Task: estimate the vdW-DF3-opt2 result for monoclinic LiSrBO3 (#14).
Answer: calculated band gap 4.50 eV
Experiment gives LiSrBO3 (P21/c) an optical gap of 5.81 eV (powder, sol-gel phosphor host, Gd-doped samples studied, diffuse reflectance).

Task: estimate the AM05 result for Pb3O4 (P42/mbc).
Answer: calculated band gap 1.21 eV
Experimentally, it has a band gap of 2.1 eV (n-type).

Q: What does PBEsol with ACBN0's U's give for orthorhombic BaHgSe2 (#26) (after r2SCAN+rVV10 structural relaxation)?
A: The calculated band gap is 1.39 eV.
Measurements on it find a band gap of 1.56 eV (optical diffuse reflectance spectroscopy).

Task: estimate the HSE06 with spin-orbit coupling result for trigonal CsTa3O6(SeO3)2 (#164) (at the r2SCAN geometry).
Answer: calculated band gap 4.10 eV

Q: What does HSE06+D3 give for tetragonal LiOH (#129)?
A: The calculated band gap is 6.29 eV.

Q: What does an optimally tuned hybrid give for MgO (Fm-3m) (on the r2SCAN structure)?
A: The calculated band gap is 8.20 eV.
When MgO (Fm-3m) is measured, the band gap is 8.0 eV (NaCl type).

Task: estimate the vdW-DF2 result for LaCuOSe (P4/nmm).
Answer: calculated band gap 1.22 eV
In the lab, it shows a band gap of 2.82 eV.

Q: What does revPBE+D3 give for CsYHgSe3 (Cmcm)?
A: The calculated band gap is 1.50 eV.
When it is measured, the band gap is 2.54 eV (single crystal, (001) face, single-crystal optical absorption).

Q: What does r²SCANh give for Fe2(SeO3)3 (P63/m)?
A: The calculated band gap is 3.23 eV.

Task: estimate the DD-r²SCANH result for CsAg5Te3 (P42/mnm) (on the r2SCAN+rVV10 structure) (remark: without spin–orbit coupling, which may invert its bands).
Answer: calculated band gap 0.64 eV

Task: estimate the HSE06+D3 result for sulvanite Cu3VS4.
Answer: calculated band gap 2.06 eV
In the lab, Cu3VS4 (P-43m) shows a band gap of 1.3 eV (infrared absorption edge).

Q: What does DD-r²SCANH with spin-orbit coupling give for KCu4AsS4 (P21) (on the r2SCAN structure)?
A: The calculated band gap is 2.26 eV.